Computed values

r2SCAN predicts that Mn3Sb [I4/mmm] has an atomic volume of 16 Å³ per atom.

r2SCAN gives monoclinic NbTeS4 [P21/c, monoclinic] a formation energy of -0.6 eV/atom.

r2SCAN gives orthorhombic WTiO2 [Pmn21, orthorhombic] (remark: the magnetic order is undecided) a total magnetic moment per atom of 0.0 μB/atom.

r²SCAN+U predicts that Ba3CdCo2O6 [Pnma] has an atomic volume of 16 Å³ per atom.

perturbation theory (r²SCAN) gives rhombohedral Bi3LaSr3 [R3c, rhombohedral] (temperature: 600, bands: hse06, carriers: electrons, doping: 19) a high-frequency dielectric constant used as input to AMSET of 12.2.

r2SCAN gives triclinic MgEuSr2Si2O8 [P-1, triclinic] (remark: the magnetic order is undecided) a total magnetic moment per atom of 0.5 μB/atom.

r²SCAN+U predicts that tetragonal Cu2BaO2 [I41/amd, tetragonal] has a total magnetic moment per atom of 0.0 μB/atom.

Boltzmann equation in PET-OMat, on a structure that the potential relaxed and DFT didn't predicts that tetragonal MnSb2O4 [P42/mbc, tetragonal] (temperature: 300) has a fractional contribution of the wave-like channel to κ_ph at T = 300 K from the BTE using a machine-learning potential (MLP) of 24.00 %, a fractional four-phonon scattering rate Γ_4/Γ_tot of heat-carrying phonons at 300 K from the Boltzmann transport equation (BTE) using an ML interatomic potential of 17.0 %, a MLIP-BTE mean free path Λ_50 at 50% thermal conductivity accumulation at 300 K of 3.6 nm, a phonon thermal conductivity along a at 300 K from the BTE with MLIP force constants of 1.36 W/(m K), a κ_L along b at 300 K (BTE, MLIP) of 1.36 W/(m K) and a MLIP-based BTE lattice thermal conductivity along c at 300 K of 1.87 W/(m K).

r²SCAN+U with independent particles and r²SCAN+U's gap gives CuO [I41/acd] a variation of the optical absorption onset with polarisation of 0.03 eV, an ion-clamped dielectric constant within the independent-particle approximation (IPA) of 8.19, a linear absorption coefficient at a wavelength of 589 nm of 17.45 per μm and a maximum theoretical power conversion efficiency (PCE) of a solar absorber layer 30 nm thick of 16.5 %. Measurements on CuO (C2/c) find an electronic permittivity of 6.45 (polycrystal, ellipsometry).

r2SCAN gives monoclinic Ge4Mo3N9 [Pm, monoclinic] a total magnetic moment per atom of 0.0 μB/atom.

Boltzmann equation in PET-MAD, on a structure that the potential relaxed and DFT didn't predicts that rhombohedral Ir3AlS6 [R3, rhombohedral] (temperature: 300) has a fractional contribution of the wave-like channel to κ_ph at T = 300 K from the BTE using a machine-learning potential (MLP) of 0.69 %, a fractional four-phonon scattering rate Γ_4/Γ_tot of heat-carrying phonons at 300 K from the Boltzmann transport equation (BTE) using an ML interatomic potential of 1.9 %, a MLIP-BTE mean free path Λ_50 at 50% thermal conductivity accumulation at 300 K of 129.8 nm, a phonon thermal conductivity along a at 300 K from the BTE with MLIP force constants of 15.44 W/(m K), a κ_L along b at 300 K (BTE, MLIP) of 15.44 W/(m K) and a MLIP-based BTE lattice thermal conductivity along c at 300 K of 13.99 W/(m K).

PBEsol gives tetragonal SnNb2Hf(1 0 0) [P42/mmc, tetragonal] a surface energy σ of 2.0 J m-2.